First-principles data

Q: What does r²SCAN give for the SnSSe (110) surface in Imma (8.0-Å-thick slab)?
A: The mean nearest-neighbor separation is 2.561 Å, the slab thickness d between the centres of the outermost atoms is 6.040 Å and the minimum nearest-neighbour distance is 2.477 Å.

Q: What does RPBE give for the (100) surface of MgGeO3 in C2/m (12.4 Å film)?
A: The surface energy σ is 0.21 J/m^2.

Task: estimate the revPBE+D3(BJ) result for the neutral V_{Ga} defect in wurtzite GaP in P6₃mc (cell size N_atoms = 36).
Answer: theoretical maximum bandgap in the neighbourhood of the Fermi energy 1.133 eV and theoretical occupied-unoccupied gap 0.000 eV
Experimentally, GaP (P63mc) has a band gap of 2.19 eV (nanostructure, film, 10 K, photoluminescence excitation).

Q: What does HSE06@PBE give for the CdZnTe₂ (112̄0) surface in P3m1 (6.8-Å-thick slab)?
A: The theoretical band gap Eg is 2.58 eV.

Task: estimate the r²SCAN result for a neutral N vacancy (site 2 of 4) in Ge3N4 in P31c (28-atom cell, Ge-rich) (remark: doubtful: it includes the strain energy of another functional's geometry).
Answer: energy of formation 2.86 eV

Task: estimate the r²SCAN result for the neutral V_{N} defect (site 4 of 4) in WMo₇N₈ in Pmm2 (32-atom cell, chemical potentials of the pure elements).
Answer: energy of formation 1.62 eV

Q: What does optB88-vdW give for a free-standing 2D crystal of WMoS₂Se₂ in Cm (thickness of 3 layers)?
A: The theoretical band gap Eg is 0.17 eV.
Experiment gives WMoS2Se2 (alloy, P63/mmc) an optical gap of 1.74 eV (nanostructure, UV-Vis absorbance).

Q: What does PET-OMAD-S+D3(BJ) (machine-learned potential) give for Bi₄Sb₄Se₃S₃Te₆ in Pm?
A: The formation energy per atom is -0.29 eV per atom.

Task: estimate the r²SCAN result for a free-standing 2D crystal of Nb₂S₃Te in Pmn2₁ (thickness of 2 layers).
Answer: average DOS within approximately ±0.2 eV of the Fermi level 0.699 states/eV per atom

Task: estimate the r²SCAN result for the neutral V_{O} defect (next to 2 Ir and 1 Ti) in TiIrO₄ in Cmmm (cell size N_atoms = 24).
Answer: average DOS within approximately ±0.4 eV of the Fermi level 0.426 states/eV per atom

Q: What does SevenNet-0 (machine-learned potential) give for a free-standing 2D crystal of W₃Se₅S?
A: The formation energy per atom is -0.68 eV per atom.

Task: estimate the SevenNet-0 (machine-learned potential) result for the neutral Fᵢ defect in ZnGePAs in R3m (28-atom cell, chemical potentials of the pure elements).
Answer: energy of formation -1.35 eV

Task: estimate the GGA-PBEsol result for the wurtzite MgTe (101̄0) surface (7.9-Å-thick slab).
Answer: surface energy σ 0.32 J/m^2

Q: What does DFT-LDA give for the Ta₂NbN₃ (010) surface in Ima2 (13.4-Å-thick slab)?
A: The surface energy σ is 3.71 J/m^2.

Q: What does GGA-PBEsol give for the Ga₂NP (112̄0) surface in R3m (5.3-Å-thick slab)?
A: The theoretical smallest direct gap is 0.726 eV.

Q: What does HSE06@PBE give for a free-standing 2D crystal of In₆Se₅S in Cm (thickness of 2 layers)?
A: The theoretical smallest direct gap is 1.731 eV.

Q: What does r²SCAN give for KTlAg₆Se₄ in Cm?
A: The density is 6.934 g/cm3, the mean nearest-neighbor separation is 2.749 Å, the unit cell dimension a is 16.51 Å, the lattice parameter b is 4.348 Å, the c-axis length is 8.877 Å and the β angle of the conventional unit cell is 115.0 deg.

Task: estimate the r²SCAN result for the TaW₆ (001) surface in C2/m (21.1-Å-thick slab) (remark: doubtful: it includes the strain energy of another functional's geometry).
Answer: surface energy σ 4.06 J/m^2

Task: estimate the GGA-PBE result for the neutral V_{Zn} defect (site 2 of 2) in MgZn₂O₃ in P31m (cell size N_atoms = 36).
Answer: net spin magnetic moment per cell 0.000 μ_B and largest single-site spin moment (m_max) 0.000 μ_B

Q: What does vdW-DF give for the (110) surface of WFe2Al in Fm-3m (6.2 Å film) (remark: not the ground state)?
A: The average DOS within approximately ±0.2 eV of the Fermi level is 0.896 states/eV per atom, the spin polarization P close to the Fermi level is -5.75 % and the largest single-site spin moment (m_max) is 0.189 μ_B.

Task: estimate the GGA-PBEsol result for the rock-salt SnSe (001) surface (6.0-Å-thick slab) (remark: doubtful: it includes the strain energy of another functional's geometry).
Answer: surface energy σ 0.17 J/m^2

Q: What does GGA-PBEsol give for Ag substituting for Hg in CsCl-type LiHg in Pm-3m (1 in 16)?
A: The average DOS within approximately ±0.4 eV of the Fermi level is 0.297 states/eV per atom.

Task: estimate the GGA-PBE result for Ag4WO4 in I4/mmm (remark: doubtful).
Answer: hole conductivity effective mass (directional harmonic mean) 0.307 m₀

Task: estimate the GGA-PBE result for the Ge₅SSeTe₃ (010) surface in Cm (4.1-Å-thick slab).
Answer: ionization potential (IP) 4.86 eV

Q: What does GGA-PBE give for KNaAlGaTe₄ in I222?
A: The electron effective mass is 0.29 m₀.

Q: What does PBE+D3(BJ) give for Sn₂SeS₃ in P3̄m1?
A: The mean atomic volume is 23.3 Å3/atom.

Task: estimate the SCAN result for the Ta_{Mo} defect in a sheet of SnMoS₄ (25% Ta-doped).
Answer: E_vac − EF 6.15 eV

Q: What does PET-MAD-S 1.6 (machine-learned potential) give for Sn substituting for Al in Al2Cu in P-3m1 (1 in 18)?
A: The substitution energy is 0.98 eV.

Q: What does DFT-LDA give for CoPtGeSi in Pm?
A: The average DOS within approximately ±0.4 eV of the Fermi level is 0.333 states/eV per atom.

Q: What does MEAM (force field) give for MnFe₂Co in P4mm?
A: The lowest zone-center optical phonon frequency (negative if imaginary) is 198.3 cm^-1.

Q: What does PBE+D3(BJ) give for a free-standing 2D crystal of TaMoS₄ in Cm (thickness of 2 layers)?
A: The cleavage energy Ecl is 0.60 J/m^2.

Q: What does GGA-PBE give for Ta₄CoNi in I422?
A: The density is 14.89 g/cm3, the mean nearest-neighbor separation is 2.572 Å, the average distance from Co to its 10 nearest neighbors is 2.594 Å and the average distance from Ni to its 10 nearest neighbors is 2.594 Å.